Computed values

GeS2 [#122], at a pressure of 6 GPa; evGW@r2SCAN; calculated band gap 3.66 eV [measured: GeS2 (amorphous) at ambient pressure: optical gap = 3.2 eV (298 K, approximate)]
C2GaNiW4 [#187], lattice fixed to that of V4NiGaC2; MS1; calculated band gap 0.00 eV
Ga3NAs2 [P3m1], at 6 GPa; HSE06; calculated band gap 0.00 eV
CdHgSe2 [R3m]; HLE17; calculated band gap 0.48 eV
MoS2 [#166]; HISS; calculated band gap 0.00 eV
HfN4VZr2 [#156]; r2SCAN+SOC; calculated band gap 0.00 eV
L12 TiPt3 [Pm-3m], at 12 GPa; HSE06; calculated band gap 0.00 eV
CaNNbO2 [#108], lattice fixed to that of SrNbNO2; HISS; calculated band gap 3.68 eV [measured: unstrained CaNNbO2 (alloy, Pnma): band gap = 2.0 eV]
Ag2ZnSiSe4 [I-4]; HISS+SOC; calculated band gap 2.36 eV
BaSrPt2As2 [P-3m1]; HSE06; calculated band gap 0.00 eV
FrK2O4Ta [#121]; HSE06; calculated band gap 4.96 eV
Na2AuH5 [I4mm]; CAM-B3LYP; calculated band gap 4.59 eV
CsKBi2O4 [C2]; r2SCANh; calculated band gap 3.16 eV
CuGaO4Sn2 [#12], +3% axial strain along [001] at fixed cross-section; HSE12s; calculated band gap 2.08 eV
Ge6HfTaTi [#3]; r2SCAN; calculated band gap 0.00 eV
ordered PbS0.5Se0.5 [#12], biaxially strained by -3% in the (001) plane, cell otherwise fixed; PBEsol; calculated band gap 0.00 eV [measured: unstrained PbS0.5Se0.5 (alloy, Fm-3m): band gap = 0.33 eV (300 K)]